* MoGaAl [I41/amd], (114) surface: r²SCAN surface energy 2.1 J/m2
* In₁₈MoN₂₀ [#31]: r²SCAN volume 16 Å³/atom
* Cu3Au-type Zr₃In(111) surface: the study of adsorption in HSE06 (starting from r2SCAN's structures) adsorption energy of H by HSE06 -1.36 eV
* Co24Al5 [I-43m]: r²SCAN mean energy of a set of vacancies 1.16 eV
* Rh₅Ge₃(041) surface [#55]: r²SCAN work function 4.8 eV
* monoclinic Li2ZrO3 [C2/c]: r²SCAN energy of formation -3.0 eV/atom; vs experiment: formation enthalpy -1777 kJ/mol (298.15 K, isoperibol solution calorimetry)
* Sc₆Hf₂WC₈ [#162], compare: mixture: LDA against the same mixture relaxed again energy in LDA above the mixture of its competing phases 48 meV per atom
* K₃Na₃Bi₇Te₁₄ [#156]: r2SCAN+rVV10 volume 34 Å³/atom
* Mg₂Zn₃TeS₄ [#4]: r²SCAN net moment 0.0 μB/atom
* PtCu₃Be₄(211) surface [#229]: r²SCAN work function 4.8 eV
* AlP [#164]: G0W0@r2SCAN theoretical band gap by G0W0 1.81 eV; vs experiment: AlP (zincblende, F-43m): band gap 2.45 eV (298 K, indirect)
* KWO₃ [#201], neutral vacancy on the O sublattice (VO): r²SCAN change of the net moment by a vacancy 0.00 μB
* Sc₃IrO [#63]: r²SCAN energy of formation -1.8 eV/atom
* Ir₆O [#164]: r²SCAN bulk modulus 321 GPa
* SbAs [#160]: r2SCAN+D4 net moment 0.0 μB/atom
* ThO [#225]: r2SCAN+rVV10 volume 16 Å³/atom
* Li4Sr2YAlSiN6 [Cm]: r²SCAN bulk modulus 98 GPa
* CsLi₂Sb [#166]: r2SCAN+rVV10 density 3.54 g/cm³, energy above competing phases 80 meV/atom, cohesive energy 2.33 eV/atom
* TiW₄C₅ [#166]: r²SCAN volume 10 Å³/atom
* RuPdZn6 [Fm-3m]: r²SCAN energy of formation -0.3 eV/atom
* TlCu3O2 [P-3m1]: r2SCAN+rVV10 volume 15 Å³/atom
* La₂Mn₂Ni₁₅(011̄2) surface [#166]: r²SCAN work function 3.7 eV
* MgOsB2 [Pnma], (001) surface: r²SCAN surface energy 2.3 J/m2
* Bi₂SbO₆ [#15], start: r²SCAN: GW (G0W0@r2SCAN) theoretical band gap 3.1 eV